First-principles data

Calculations on ordered Ga₀.₃₇₅Al₀.₆₂₅P₀.₈₇₅As₀.₁₂₅ [R3m] ((0001) in-plane biaxial strain of -0.75%) with r2SCAN yield a volume of 20.4 Å³/atom.
With r2SCAN+D3(BJ), we obtain for ordered HfS₁.₂Te₀.₈ [P3m1] ((0001) in-plane biaxial strain of +0.75%) a volume of 25.7 Å³/atom.
With PET-MAD-S 1.6 (machine-learned potential), we obtain for the calcium gold silicide CaAu₅Si₂ [Immm] (-0.5% [010] uniaxial strain) a volume of 19.0 Å³/atom.
Calculations on intermetallic TiAl₂ [Cmmm] with r2SCAN yield a volume of 15.7 Å³/atom. In the lab, TiAl2 (Cmmm) shows a volume of 16.09 Å³/atom (diffraction).
Calculations on the calcium palladium chloride CaPdCl₆ [R3̄m] with HSE06+D3 yield a volume of 29.1 Å³/atom.
With r2SCAN, we obtain for In2PAs [P-4m2] a volume of 27.1 Å³/atom.
With mBEEF, we obtain for the magnesium hafnium nitride MgHf₃N₄ [I4/mmm] (+0.75% [001] uniaxial strain) a volume of 11.1 Å³/atom.
With PET-OMat-S (machine-learned potential), we obtain for intermetallic TiTaCo₅Pt [Pmm2] a volume of 12.4 Å³/atom.
Calculations on the gadolinium nickel oxide GdNiO₂ [R3̄m] with PBEsol yield a volume of 15.6 Å³/atom.
With HSE06, we obtain for ordered CdS₀.₅Se₀.₅ [C2/m] a volume of 21.6 Å³/atom.
With SOGGA, we obtain for In₂B₃NSb₄ [R3m] a volume of 19.4 Å³/atom.
Calculations on intermetallic Ti₄PdCu [P4/mmm] with vdW-DF2 yield a volume of 16.7 Å³/atom.
With PBEsol, we obtain for CdHg4Se3STe [C2221] (-2% biaxial strain in the (010) plane) a volume of 28.7 Å³/atom.
Calculations on chalcopyrite AlAgSe₂ (-1% [001] uniaxial strain) with PBEsol yield a volume of 24.0 Å³/atom. As measured, unstrained AlAgSe2 (I-42d) has a volume of 23.83 Å³/atom (diffraction).
Calculations on Ru2CuNiAl4 [P4mm] with r2SCAN yield a volume of 12.9 Å³/atom.
With HSE06, we obtain for Lu4NO3 [Pm-3m] a volume of 13.0 Å³/atom.
With r2SCAN, we obtain for FeCoNi2B4 [Pm] a volume of 7.7 Å³/atom.
With PBEsol, we obtain for the cesium gadolinium telluride CsGdTe₂ [P6₃/mmc] a volume of 38.5 Å³/atom.
With PBEsol, we obtain for Rh3Co [P63/mmc] a volume of 12.9 Å³/atom.
With LDA, we obtain for intermetallic MoCuAl₂ [P4/mmm] a volume of 13.5 Å³/atom.
Calculations on ordered Hf₀.₅Zr₀.₅SnS₄ [C2/m] with r2SCAN yield a volume of 23.7 Å³/atom.
Calculations on titanite-type CaGe₂O₅ [C2/c] ((100) in-plane biaxial strain of +2.4%) with rigid-ion Morse (force field) yield a volume of 12.2 Å³/atom. In experiments on unstrained CaGe2O5 (P1), the volume is 11.28 Å³/atom (diffraction).
With EAM (force field), we obtain for B2 CoTi [Pm3̄m] a volume of 14.2 Å³/atom.
With r2SCAN+rVV10, we obtain for C7H9N [Fdd2] (at 2 GPa) a volume of 7.9 Å³/atom. In experiments on C7H9N (Fdd2) at ambient pressure, the volume is 9.48 Å³/atom (120 K, diffraction).